crystal & space group & case & method & remark & result & experimental value \\
\hline
Ga3PAsSb & P3m1, #156 & neutral As vacancy defect (VAs), cell size N_atoms = 24 & LDA & - & calculated electronic gap between occupied and empty levels 0.000 eV & - \\
lanthanum hexaboride(111) slab & Pm-3m, #221 & 7.2 Å thin film & RPBE+D3 & - & work function 4.3 eV & work function = 2.8 eV (single crystal, (111) face, 300 K, field-emission retarding potential) \\
hexagonal diiron phosphide & - & - & PBEsol & - & largest atomic spin magnetic moment 2.062 μ_B & ordered moment = 0.92 μB (single crystal, for Fe, 77 K, polarized neutron diffraction at liquid-nitrogen temperature) \\
orthorhombic chromium arsenide & - & - & r2SCAN & - & total magnetic moment per atom 1.4 μB/atom & CrAs (zincblende, F-43m): saturation moment per atom = 1.5 μB (film, 300 K, epitaxial on GaAs(001), field in plane, SQUID magnetometry) \\
In & R-3m & (0001) surface, 5.7 Å film & PBEsol & - & calculated E_gap 0.0 eV & bulk In (phase not stated): band gap = 0 eV (a metal, no gap) \\
Sn2SiGe3 & P3m1, #156 & - & PBE & doubtful & average DOS within approximately ±0.2 eV of the Fermi level 0.051 states/eV per atom & - \\
B27 titanium monosilicide(100) slab & - & 9.8 Å thin film & PET-OMAD-S (machine-learned potential) & - & surface energy γ 2.5 J/m^2 & - \\
Ba4GeBr4 & P-43m & S substituting for Br (site 2 of 2), 25% S & PBEsol & - & total magnetic moment per cell 1 μ_B & - \\
ordered Sc0.5Al0.5N & Pmmn, #59 & - & r2SCAN & - & calculated min. direct gap 1.321 eV & - \\
RhCuAl2(110) slab & P4/mmm, #123 & 4.2 Å thin film & RPBE & - & average DOS within approximately ±0.2 eV of the Fermi level 0.550 states/eV per atom & - \\
rock-salt scandium nitride(001) slab & Fm-3m, #225 & 4.5 Å thin film & PBE+D2 & doubtful: it includes the strain energy of another functional's geometry & surface energy γ 1.6 J/m^2 & - \\
2H-niobium disulfide & - & nanosheet, 4L & PBE+SOC & - & work function 6.1 eV & - \\
Sc3In2N5 & Immm & - & PBEsol & - & vt (polycrystal) 4.458 km/s; Debye temperature from elastic constants 647.6 K & - \\
CaZrAl2Pb2(100) slab & I4mm, #107 & 6.4 Å thin film & PET-MAD-S 1.6 (machine-learned potential) & - & surface energy γ 1.0 J/m^2 & - \\
calcium fluoride(010) slab & Pnma, #62 & 3.6 Å thin film & PBE & doubtful: it includes the strain energy of another functional's geometry & surface energy γ 0.3 J/m^2 & CaF2 (Fm-3m): surface energy = 0.45 J/m² (298 K) \\
ScAl5In2N8 & P2/m, #10 & - & PBEsol & - & atomic volume 10 Å³ per atom & - \\
niobium carbide & F-43m, #216 & - & PBEsol & - & atomic volume 14 Å³ per atom & NbC (Fm-3m): volume = 11.16 Å³/atom (diffraction) \\
NaAlTe2 & Amm2, #38 & neutral Al antisite on the Na site (AlNa), 36-atom cell, chemical potentials of the pure elements & r2SCAN+D3(BJ) & doubtful: it includes the strain energy of another functional's geometry & E_form 0.4 eV & - \\
rutile-type vanadium(II) fluoride(001) slab & - & 6.5 Å thin film & PW91 & - & largest atomic spin magnetic moment 2.647 μ_B & - \\
AgCu3O2 & R-3m & - & PBE & - & harmonic average of the effective mass of holes over crystal directions 0.578 m_0 & - \\
CuAl3 & P4/mmm, #123 & Sn substitutional on Al (SnAl) (next to 12 Al), sublattice concentration 1/24 & PBEsol & - & energy of substitution 0.6 eV & - \\
Nb3CN2(010) slab & Immm, #71 & 8.8 Å thin film & LDA (VWN) & - & average DOS within approximately ±0.2 eV of the Fermi level 0.475 states/eV per atom & - \\
SC16 gallium arsenide & Pa-3, #205 & neutral Ga vacancy defect (VGa), cell size N_atoms = 32 & PBE & - & mean radial shift ⟨Δr⟩ of the defect's first neighbours (negative if inward) -0.010 Å; maximum displacement of a host atom from its unrelaxed position 0.446 Å & - \\
In5GaSb3As3 & Cm, #8 & - & r2SCANh & - & calculated E_gap 0.4 eV & - \\
titanium dioxide(001) slab & Pnma, #62 & 9.0 Å thin film & PBEsol & - & average nearest-neighbour interatomic distance 1.840 Å; film thickness measured between the outermost atomic centers 7.782 Å; minimum distance between any two atoms 1.785 Å & - \\
Janus SnSSe & P3m1, #156 & nanosheet, 5L & HSE06@PBE & - & calculated E_gap 0.9 eV & SnSSe (alloy, P-3m1): band gap = 1.59 eV (nanostructure, diffuse reflectance) \\
Li2VAlO4 & Pmmn, #59 & - & PET-OMat-S (machine-learned potential) & - & minimum optical phonon frequency ω_min at the Γ point (imaginary modes negative) 103.3 cm⁻¹ & - \\
Si7C & P-43m, #215 & As substitutional on C (AsC), sublattice concentration 1/4 & r2SCAN & doubtful & average DOS within approximately ±0.4 eV of the Fermi level 0.106 states/eV per atom & - \\
GeSiN2O & Cm, #8 & - & HSE06@PBE & - & calculated maximum gap around the Fermi energy 4.931 eV; calculated electronic gap between occupied and empty levels 4.931 eV & - \\
HfO2 & P21212 & (010) surface, 5.1 Å film & PBEsol & - & CBM depth below vacuum 1.9 eV & HfO2 (phase not stated): electron affinity = 2.5 eV \\
W3MoO12 & P4 & - & LDA & doubtful: it includes the strain energy of another functional's geometry & formation energy from the elements -2.4 eV per atom & - \\
palladium(II) selenide & P6_3/mmc, #194 & - & PBEsol & - & unit-cell parameter a 3.821 Å; c-axis length 5.642 Å; density 8.632 g cm⁻³; average nearest-neighbour interatomic distance 2.618 Å; minimum distance between any two atoms 2.618 Å & PdSe (P42/m): density = 7.8 g/cm³ \\